Calculations on Sr4P3 in I-43d with PET-OMat-S (machine-learned potential) (remark: without LO-TO splitting) yield a top zone-centre optical mode of 216 cm-1.

With PET-MAD-S 1.6 (machine-learned potential), we obtain for Sc<sub>3</sub>InGa<sub>2</sub>N<sub>6</sub> (scandium indium gallium nitride) in C2 (remark: without LO-TO splitting) a top zone-centre optical mode of 658 cm-1.

Calculations on NiSi in F-43m (at 12 GPa) with DFT-PBE (remark: without LO-TO splitting) yield a top zone-centre optical mode of 428 cm-1. In the lab, NiSi (Pnma) shows a highest zone-centre phonon of 398 cm⁻¹ (film, Raman scattering at room temperature).

With DFT (LDA), we obtain for HgZnS<sub>2</sub> (mercury zinc sulfide) in P-6m2 (remark: without LO-TO splitting) a top zone-centre optical mode of 304 cm-1.

With DFT-PBE, we obtain for InSb-I (remark: without LO-TO splitting) a top zone-centre optical mode of 164 cm-1. Experiment gives it a highest zone-centre phonon of 179.6 cm⁻¹ (zincblende, 300 K, polarized micro-Raman).

Calculations on ZrNbSi<sub>2</sub> (zirconium niobium silicide) in Pmc2<sub>1</sub> with PET-OMat-S (machine-learned potential) (remark: without LO-TO splitting) yield a top zone-centre optical mode of 417 cm-1.

Calculations on Sr<sub>2</sub>ZrSnO<sub>6</sub> (strontium zirconium tin oxide) in Pmm2 with rigid-ion Morse (force field) (remark: doubtful; without LO-TO splitting) yield a top zone-centre optical mode of 918 cm-1.

Calculations on TaSiGe2 in P-4m2 with DFT-PBEsol (remark: without LO-TO splitting) yield a top zone-centre optical mode of 326 cm-1.

With DFT-PBE, we obtain for Ruddlesden-Popper Sr<sub>2</sub>TiO<sub>4</sub> in I4/mmm (remark: without LO-TO splitting) a top zone-centre optical mode of 537 cm-1. Experimentally, it has a highest zone-centre phonon of 578 cm⁻¹ (powder, Raman).

With DFT-PBEsol, we obtain for InGaS<sub>3</sub> (indium gallium sulfide) in R3c (+1.5% biaxial strain in the (0001) plane) (remark: without LO-TO splitting) a top zone-centre optical mode of 337 cm-1.

Calculations on RbVCl<sub>3</sub> (rubidium vanadium chloride) in P6<sub>3</sub>/mmc (+2.25% biaxial strain in the (0001) plane, other dimensions held) with DFT-PBE (remark: doubtful: the run may have ended in a false, metastable or unconverged electronic or spin state; without LO-TO splitting) yield a top zone-centre optical mode of 259 cm-1.

Calculations on NbMnCoAl in F-43m with DFT (LDA) (remark: without LO-TO splitting) yield a top zone-centre optical mode of 345 cm-1.

With DFT (LDA), we obtain for CuGaCl2Br2 in Cm (remark: without LO-TO splitting) a top zone-centre optical mode of 274 cm-1.

With PET-OMat-S+D3(BJ) (machine-learned potential), we obtain for a two-dimensional (2D) nanosheet of GaTe (gallium telluride) (+1.6% biaxial strain in its plane) (remark: without LO-TO splitting) a top zone-centre optical mode of 275 cm-1.

Calculations on InGa2P3 in C222 with PET-OMat-S+D3(BJ) (machine-learned potential) (remark: without LO-TO splitting) yield a top zone-centre optical mode of 373 cm-1.

With DFT-PBE, we obtain for fluorite-type NiSi<sub>2</sub> (+3.6% uniaxial strain along [001], other dimensions held) (remark: without LO-TO splitting) a top zone-centre optical mode of 305 cm-1.